DFT results

With r²SCAN, we obtain for K2CdMnF6 in P4/mmm a maximum site-projected spin moment of 4.600 μ_B.
Calculations on hexagonal Ni2In in P63/mmc with optB88-vdW yield a cell volume per atom of 14.2 A^3/atom. In experiments on it, the volume is 13.56 Å³/atom (diffraction).
Calculations on ordered Ta0.5Nb0.5As0.375P0.625 in Pm (+1.6% uniaxial strain along [100]) with PBE yield a length of lattice vector a of 6.895 angstrom, a cell length b of 3.368 angstrom, a unit-cell edge length c of 11.49 angstrom, a mass per unit volume of 9.182 g/cm³, an average nearest-neighbor distance of 2.555 angstrom and a distance from tantalum to the closest atom in its first coordination shell of 2.522 angstrom.
Calculations on the chromium copper oxide Cr9Cu3O16 in C2 with PBE+U yield a maximum site-projected spin moment of 3.070 μ_B.